* β-Hg2MoO4, uniaxially strained by +1.6% along [001]: r²SCAN+D3(BJ) (remark: doubtful) conduction-band effective mass 1.08 m₀
* Hf6ZrN7 (space group C2/m), biaxially strained by +0.8% in the (001) plane: PET-OMat-S (machine-learned potential) strain energy 2.149 meV/atom, average in-plane normal stress (+ tensile, − compressive) 3.670 GPa
* Sc2GaAl2Sb5 (space group Cm), Cm ordering, 50% unlike pairs: DFT-LDA direction-averaged hole mass mh (harmonic mean) 0.392 m₀
* GeTe, free-standing 2D crystal, both in-plane lattice constants changed by +1%: HSE06@PBE calculated band gap Eg 1.27 eV
* Ge5Si3 (space group P3m1), +1% biaxial strain in the (0001) plane: GFN1-xTB (tight binding) cell volume per atom 23.8 Å^3/atom
* Zn2Cd2Se3Te (space group P3m1): DFT (PBEsol) minimum optical phonon frequency ω_min at the Γ point (imaginary modes negative) 28.16 cm^-1
* Zr2NS (space group P4/mmm): MS2 (remark: doubtful: it includes the strain energy of another functional's geometry) formation energy -1.33 eV atom⁻¹
* RuFe (space group Cmmm), at a pressure of 12 GPa: DFT (PBE) D(E) averaged from about 0.2 eV below to about 0.2 eV above EF 1.288 states/eV per atom, average electron speed at the Fermi level 3.839 10⁵ m/s, spin polarisation near the Fermi level -2.66 %, highest spin magnetic moment among all atomic sites 2.497 Bohr magnetons
* wurtzite GaSb (space group P63mc): DFT (PBEsol) (remark: doubtful: so small a gap may close between the k-points) calculated band gap Eg 0.06 eV [lab value: GaSb (P63mc): band gap 0.84 eV (nanostructure, monochromated valence EELS onset)]
* B1 LaAs, biaxially strained by -1% in the (001) plane: DFT (PBEsol) minimum optical phonon frequency ω_min at the Γ point (imaginary modes negative) 121.5 cm^-1
* body-centered tetragonal Sn (space group I4/mmm), biaxially strained by +1.2% in the (110) plane: LAK D(E) averaged from about 0.2 eV below to about 0.2 eV above EF 0.528 states/eV per atom, average electron speed at the Fermi level 15.28 10⁵ m/s, average in-plane normal stress (+ tensile, − compressive) 0.344 GPa
* willemite-II Si3N4, uniaxially strained by -1% along [111]: DFT (PBEsol) (remark: without LO-TO splitting) highest phonon wavenumber at q = 0 (without LO–TO splitting) 930 cm^-1 [lab value: unstrained Si3N4 (P63/m): highest zone-centre phonon 1047 cm⁻¹ (Raman)]
* SnSi3 (space group R3m), -3% uniaxial strain along [0001]: CHGNet 0.3.0 (machine-learned potential) cell volume per atom 23.8 Å^3/atom
* FeNiO2 (space group P3m1), biaxially strained by -2.4% in the (0001) plane: DFT (PBE) strain perpendicular to the (0001) plane 3.499 %
* fcc Nb: DFT (PBEsol) electronic DOS g(EF) 1.463 states/eV per atom, average electron speed at the Fermi level 5.256 10⁵ m/s
* anatase TiO2 (space group I41/amd): r2SCAN meta-GGA lattice constant a 3.786 Å, c 9.590 Å, calculated density 3.858 g cm⁻³, average nearest-neighbor distance 1.937 Å [lab value: a = 3.784, c = 9.507 Å (anatase), density 3.87 g/cm³ (anatase)]
* Ni2GeSi (space group Pmn21), biaxially strained by -1% in the (001) plane: DFT (PBEsol) cell volume per atom 12.4 Å^3/atom
* RuCo2Si6 (space group P-3m1): DFT-LDA D(E) averaged from about 0.2 eV below to about 0.2 eV above EF 0.337 states/eV per atom
* WMoS4, free-standing 2D crystal, +3% in-plane uniaxial strain perpendicular to the shortest lattice vector: GFN1-xTB (tight binding) calculated band gap Eg 1.45 eV
* Tl2Ga2P2SbAs (space group Pmm2): PBE+D3(BJ) (remark: doubtful: it includes the strain energy of another functional's geometry) formation energy 0.01 eV atom⁻¹
* CsAuSe (space group Cmcm), biaxially strained by +1.5% in the (001) plane: r2SCAN meta-GGA direction-averaged hole mass mh (harmonic mean) 0.879 m₀, strain energy 1.250 meV/atom, average in-plane normal stress (+ tensile, − compressive) 0.383 GPa
* In2AsSb (space group C222), uniaxially strained by -1.5% along [100]: PET-OMat-S (machine-learned potential) cell volume per atom 25.6 Å^3/atom
* Li2ZrWO6 (space group R3), biaxially strained by -1.5% in the (0001) plane: DFT (PBEsol) lattice constant a 5.089 Å, c 14.01 Å, calculated density 6.105 g cm⁻³, average nearest-neighbor distance 1.932 Å, d_min(O–first shell) 1.863 Å, distance from oxygen to the furthest atom in its first coordination sphere 2.279 Å
* Pb2HgS2Te (space group P3m1): PET-OMAD-S (machine-learned potential) isotropic shear modulus μ (Hill approximation) 5.68 GPa, VRH-averaged elastic modulus E 15.77 GPa, elastic constant C11 58.20 GPa, elastic constant C12 48.89 GPa, elastic constant C13 6.52 GPa, elastic constant C33 22.01 GPa